Computed values

With DFT-PBE, we obtain for SrCO3 (space group Pnma, No. 62) a density of 3.285 g/cm3, a ⟨dNN⟩ of 1.543 Å, an a-axis length of 7.133 Å, a length of lattice vector b of 9.007 Å, a lattice parameter c of 4.645 Å and an avg. NN distance at the Sr site (6 neighbors) of 2.549 Å. In the lab, it shows a density of 3.7 g/cm³ (strontianite) and a = 5.11 Å (oP20, on the paper's own axes).
Calculations on L12 Pt3Pb (space group Pm-3m, No. 221) with DFT-PBEsol yield a density of 19.54 g/cm3, a ⟨dNN⟩ of 2.877 Å, an a-axis length of 4.068 Å and an avg. NN distance at the Pb site (12 neighbors) of 2.877 Å. As measured, Pt3Pb (Pm-3m) has a = 4.058 Å (diffraction).
Calculations on TaNbP2O10 (space group Pm, No. 6) with DFT (r2SCAN) yield a density of 4.577 g/cm3, a ⟨dNN⟩ of 1.692 Å, an a-axis length of 4.937 Å, a length of lattice vector b of 3.269 Å, a lattice parameter c of 11.25 Å and a β angle of the conventional unit cell of 97.94 °.
With DFT-PBE, we obtain for BAl3P2As2 (space group Pmm2, No. 25) a density of 3.203 g/cm3, a ⟨dNN⟩ of 2.300 Å, an a-axis length of 3.761 Å, a length of lattice vector b of 3.788 Å, a lattice parameter c of 11.05 Å and an avg. NN distance at the B site (4 neighbors) of 2.186 Å.
With DFT-PBE, we obtain for Co4HfTaSi4 (space group Cmmm, No. 65) a density of 9.007 g/cm3, a ⟨dNN⟩ of 2.349 Å, an a-axis length of 5.197 Å, a length of lattice vector b of 9.659 Å, a lattice parameter c of 5.197 Å and an avg. NN distance at the Ta site (16 neighbors) of 2.937 Å.
With DFT-PBE, we obtain for Mg2Sn3O8 (space group P63mc, No. 186) a density of 5.402 g/cm3, a ⟨dNN⟩ of 2.066 Å, an a-axis length of 6.320 Å, a lattice parameter c of 9.468 Å and an avg. NN distance at the Sn site (6 neighbors) of 2.111 Å.
Calculations on WHfS3Se (space group P3m1, No. 156) with rev-vdW-DF2 yield a density of 7.201 g/cm3, a ⟨dNN⟩ of 2.503 Å, an a-axis length of 3.456 Å, a lattice parameter c of 11.98 Å and an avg. NN distance at the Hf site (6 neighbors) of 2.514 Å.
Calculations on ordered WSi0.5Ge1.5 (space group Cm, No. 8) with DFT-PBEsol yield a density of 9.384 g/cm3, a ⟨dNN⟩ of 2.468 Å, an a-axis length of 13.14 Å, a length of lattice vector b of 2.746 Å, a lattice parameter c of 6.494 Å and a β angle of the conventional unit cell of 112.0 °.
With DFT (r2SCAN), we obtain for LuTaO4 (space group P-4m2, No. 115) a density of 10.44 g/cm3, a ⟨dNN⟩ of 2.068 Å, an a-axis length of 3.541 Å, a lattice parameter c of 5.326 Å and an avg. NN distance at the Lu site (4 neighbors) of 2.134 Å. When LuTaO4 (phase not stated) is measured, the density is 9.75 g/cm³.
Calculations on MnSe2 (space group Pnma, No. 62) with DFT-PBEsol yield a density of 6.312 g/cm3, a ⟨dNN⟩ of 2.392 Å, an a-axis length of 12.14 Å, a length of lattice vector b of 3.451 Å, a lattice parameter c of 5.346 Å and an avg. NN distance at the Se site (3 neighbors) of 2.413 Å.
Calculations on TiPtSe2Te2 (space group Pm, No. 6) with PBE+D3(BJ) yield a density of 7.985 g/cm3, a ⟨dNN⟩ of 2.579 Å, an a-axis length of 5.948 Å, a length of lattice vector b of 3.731 Å, a lattice parameter c of 6.148 Å and a β angle of the conventional unit cell of 90.60 °.
Calculations on Ca4CBr4 (space group I4/mmm, No. 139) with DFT (r2SCAN) yield a density of 3.622 g/cm3, a ⟨dNN⟩ of 2.804 Å, an a-axis length of 5.224 Å, a lattice parameter c of 16.53 Å and a mean radius of the first coordination shell around the bromine site of 3.295 Å.
With DFT-PBE, we obtain for Hf2Ge2PI (space group P4mm, No. 99) a density of 8.840 g/cm3, a ⟨dNN⟩ of 2.738 Å, an a-axis length of 3.678 Å, a lattice parameter c of 9.166 Å and an avg. NN distance at the Ge site (8 neighbors) of 2.718 Å.
Calculations on B4P2AsSb (space group Cm, No. 8) with DFT-PBE yield a density of 4.518 g/cm3, a ⟨dNN⟩ of 2.012 Å, an a-axis length of 11.28 Å, a length of lattice vector b of 3.393 Å, a lattice parameter c of 5.889 Å and a β angle of the conventional unit cell of 99.96 °.
With DFT-PBEsol, we obtain for ZrNbSi2 (space group Pmc21, No. 26) a density of 6.176 g/cm3, a ⟨dNN⟩ of 2.535 Å, an a-axis length of 3.738 Å, a length of lattice vector b of 5.149 Å, a lattice parameter c of 6.714 Å and an avg. NN distance at the Nb site (7 neighbors) of 2.700 Å.
With DFT-PBE, we obtain for Li2CSe3 (space group C2/m) a density of 3.090 g/cm3, a ⟨dNN⟩ of 2.137 Å, an a-axis length of 12.22 Å, a length of lattice vector b of 6.527 Å, a lattice parameter c of 7.449 Å and a β angle of the conventional unit cell of 108.1 °.